Formula; Symmetry; Case; experimental value; Theory; Remark; Result
β-PbO2; -; uniaxial [100] strain of +1.5%; unstrained PbO2 (P42/mnm): volume 13.88 Å³/atom (diffraction); PBEsol; -; volume per atom 14.2 A^3/atom
ordered Hf0.5Zr0.5S2; No. 10; uniaxial [010] strain of -3%; -; SevenNet-0+D3(BJ) (machine-learned potential); without LO-TO splitting; ω_max(Γ) 342 cm⁻¹
barium strontium gold oxide BaSrAu4O4; No. 119; -; -; PBEsol; -; volume per atom 17.8 A^3/atom
PdSe2Br2Cl4; No. 2; at 4 GPa; -; r2SCAN+D3(BJ); -; "lattice parameter a 4.996 Å; unit-cell edge length b 5.702 Å; c lattice constant 7.766 Å; calculated density 4.474 g/cm³; nearest-neighbor distance averaged over all atoms 2.241 Å; d_min(Cl–first shell) 2.152 Å"
NiGaP; F-43m; -; -; PBEsol; -; formation energy -0.36 eV atom⁻¹
rubidium lithium iridium iodide Rb2LiIrI6; No. 164; -; -; PBEsol; -; calculated VBM–CBM gap 1.42 eV
titanium vanadium carbide TiVC; No. 31; -; -; r2SCAN+SOC; -; density of electronic states g(E) within roughly 0.2 eV on either side of the Fermi level 0.497 states/eV per atom
NbVN; P4/nmm; -; -; AM05; -; density of electronic states g(E) within roughly 0.2 eV on either side of the Fermi level 0.463 states/eV per atom
L11 PtPd; -; -; -; PET-OMAD-S (machine-learned potential); -; volume per atom 14.7 A^3/atom
HfPtPdAg; I-4m2; -; -; PBEsol; -; elastic-constant Debye temperature TD 304.0 K
calcium mercury zinc telluride Ca3HgZn2Te6; No. 156; -; -; HSE06; -; formation energy -0.97 eV atom⁻¹
Ga3AlAs2Sb2; No. 160; uniaxial [1-100] strain of -2%; -; MACE-MPA-0 (machine-learned potential); -; minimum optical phonon frequency ω_min at the Γ point (imaginary modes negative) 40.03 cm⁻¹
calcium manganese arsenide CaMnAs; No. 129; -; -; r2SCAN+D3(BJ); doubtful; volume per atom 20.4 A^3/atom
TaVSi2SbP; No. 99; -; -; SevenNet-0 (machine-learned potential); doubtful: it relaxed to a cell whose proportions differ from the given one's by over 8%; frequency of the highest optical mode at Γ in the computed cell 428.0 cm⁻¹
intermetallic Pd7Zn; No. 225; -; -; HSE06; doubtful: it includes the strain energy of another functional's geometry; formation energy -0.24 eV atom⁻¹
BaHBrCl; No. 6; -1% (001) biaxial strain; -; r2SCAN; -; "d_max from Ba to its first coordination shell 4.130 Å; strain component in the direction normal to (001) 0.945 %"